YNi$_{2}$P$_{2}$ [I4/mmm, #139]; DFT-PBEsol; phonon-limited resistivity at 300 K: 15.8 μΩ cm
MgAlSiN$_{3}$ [Cc, #9]; DFT-r2SCAN; static permittivity: 8.5
BaTlSn$_{4}$ [P6/mmm, #191]; DFT-r2SCAN; phonon-limited resistivity at 300 K along the best direction: 26.33 μΩ cm; ratio of the highest to the lowest resistivity by direction: 2.70; phonon-limited resistivity at 77 K by Ziman's formula in r2SCAN: 7.65 μΩ cm; rise of the phonon-limited resistivity with temperature at 300 K in r2SCAN: 0.339 % per K; Drude lifetime of the electrons at 300 K in r2SCAN: 4.7 fs; plasma energy in r2SCAN: 5.59 eV
Zr$_{2}$MoCd [P4/mmm, #123]; linear response in PBEsol; electron-phonon coupling λ: 0.57
Ba$_{4}$N$_{2}$BrF [R$\bar{3}$m, #166]; r2SCAN+rVV10; volume: 25.5 Å³/atom
BaNdO(BO$_{3}$) [Pmc2$_{1}$, #26]; DFT-r2SCAN (remark: 4f moments left out); net moment: 0.00 μB/atom
CaReB4 [Cmmm]; DFT-r2SCAN; energy of formation: -0.44 eV/atom
KNH$_{2}$ [P2$_{1}$/m, #11]; HSE06+D3; energy of formation: -0.45 eV/atom; vs measured: formation enthalpy = -129 kJ/mol (298 K)
KNi3HgS2 [R-3m]; DFT-r2SCAN; volume: 20.8 Å³/atom
CaRe2O8 [P4/nnc]; DFT-r2SCAN; energy of formation: -2.18 eV/atom
LaLuCd2In2 [P3m1]; DFT-PBEsol; phonon-limited resistivity at 300 K: 27.8 μΩ cm
NaInTe$_{2}$ [I4/mcm, #140]; r2SCAN+rVV10; density: 5.29 g/cm³; energy above competing phases: -20 meV/atom; cohesive energy: 2.93 eV/atom
Na$_{5}$Li$_{3}$Nb$_{8}$O$_{24}$ [R$\bar{3}$, #148]; DFT-r2SCAN; net moment: 0.00 μB/atom
Li$_{2}$SrCd$_{3}$ [P6/mmm, #191]; DFT-r2SCAN; density: 5.12 g/cm³; energy above competing phases: 33 meV/atom; cohesive energy: 1.62 eV/atom; states at Fermi level: 0.61 per eV per atom
GeBrF [Aem2, #39]; r2SCAN+D4; energy of formation: -1.36 eV/atom
LiHg3 [Pm-3m]; linear response in PBEsol; electron-phonon coupling λ: 0.89
AcB$_{6}$ [P6/mmm, #191]; DFT-r2SCAN; ratio of the second-greatest to the greatest of the three principal plasma energies: 0.56
BaCuScS$_{3}$ [Cmcm, #63]; DFT-r2SCAN; density: 4.43 g/cm³; energy above competing phases: -75 meV/atom; cohesive energy: 5.03 eV/atom
BeTiO$_{3}$ [R3c, #161]; DFT-r2SCAN; density: 3.84 g/cm³; energy above competing phases: 142 meV/atom; cohesive energy: 6.45 eV/atom
SrCaPt [Pnma]; r2SCAN, for the best-conducting or the mean polarisation; energy of the lowest plasmon for the best-conducting or the mean polarisation: 8.65 eV
LiRh$_{6}$SiP$_{3}$ [P$\bar{6}$m2, #187]; isotropic Eliashberg theory in PBEsol; superconducting temperature by isotropic Eliashberg theory: 0.6 K
GaSeBr [Pnnm, #58]; HSE06+D3; volume: 26.7 Å³/atom
RbB$_{2}$F$_{7}$ [Cm, #8]; r2SCAN, of the electrons alone, at long wavelengths; birefringence: 0.010; refractive index: 1.312
Ca$_{2}$RuO$_{4}$ [Cmce, #64]; r2SCAN, from the Fermi surface; mean plasma frequency: 2.56 eV